DFT results

When AIS (AgInS₂) in P6₃/mmc is calculated with MACE-MPA-0 (machine-learned potential), the volume is 20.7 Å³/atom. Experimentally, AgInS2 (R-3m) has a volume of 19.76 Å³/atom (diffraction). When Bi₂Mg₂Ca in P3̄m1 (+0.5% [11̄00] uniaxial strain) is calculated with PET-OMat-S (machine-learned potential), the volume is 30.9 Å³/atom. As measured, unstrained Bi2Mg2Ca (P-3m1) has a volume of 29.57 Å³/atom (173 K, diffraction). When ZrCs₂PCl in P6̄m2 is calculated with LDA, the volume is 36.9 Å³/atom. We ran PBE on Hf₂BiKO₆ in P4/mmm and found that its volume is 14.0 Å³/atom. We ran PET-OMAD-S (machine-learned potential) on CdPbTe₂ in R3̄m (-0.5% (112̄0) biaxial strain) and found that its volume is 29.8 Å³/atom. When Ga₂InN₃ in Cm (-1% (100) biaxial strain) is calculated with SevenNet-0 (machine-learned potential), the volume is 12.9 Å³/atom. We ran MACE-MPA-0 (machine-learned potential) on beta-manganese(II) pyrovanadate (+2.4% [010] uniaxial strain) and found that its volume is 13.5 Å³/atom. Measurements on unstrained Mn2V2O7 (C2/m) find a volume of 12.85 Å³/atom (diffraction). We ran RPBE on body-centered cubic wolfram and found that its volume is 16.3 Å³/atom. As measured, W (Im-3m) has a volume of 15.85 Å³/atom (298 K, diffraction).